Formula	Space group	System	measured	Theory	Computed minimum vertical band gap [eV]
Na2TaNbO6	P4/mmm	-1% biaxial strain in the (001) plane	-	HSE06@PBE	3.877
ordered GaSe0.5S0.5	-	nanosheet	-	HSE06@PBE	3.540
rhombohedral NaLuO2	R-3m	-	-	HSE06@PBE	5.636
hexagonal WMoS2Se2	P-6m2	(0001) plane strained biaxially by -1.5%	WMoS2Se2 (alloy, P63/mmc): optical gap 1.74 eV (nanostructure, UV-Vis absorbance)	r2SCAN	1.498
rhombohedral Mg2GeSiO6	R3	-	-	r2SCAN	5.726
CdZn2S2Se	P3m1	-2.4% biaxial strain in the (0001) plane	-	PBEsol	0.512
tetragonal KScTi2O6	I-42m	-	-	HSE03	3.232
trigonal Ga4Te2SeS	P3m1	-	-	HSEsol	0.756
monoclinic ordered In0.5Al0.5N	Cm	(001) plane strained biaxially by +1.6%	In0.5Al0.5N (alloy, wurtzite, P63mc): optical gap 2.56 eV (film, sputtered on sapphire, degenerate n-type 10^20-10^21 cm-3, Burstein-Moss shifted)	HSE06@PBE	2.187
gallium(II) sulfide	-	nanosheet, +2.4% equibiaxial in-plane strain	-	HSEsol	2.778
chalcopyrite BeSnP2	-	-	-	r2SCAN	1.308
rhombohedral CoZrO3	R3c	in the MnZrO3 lattice	-	PBE	0.539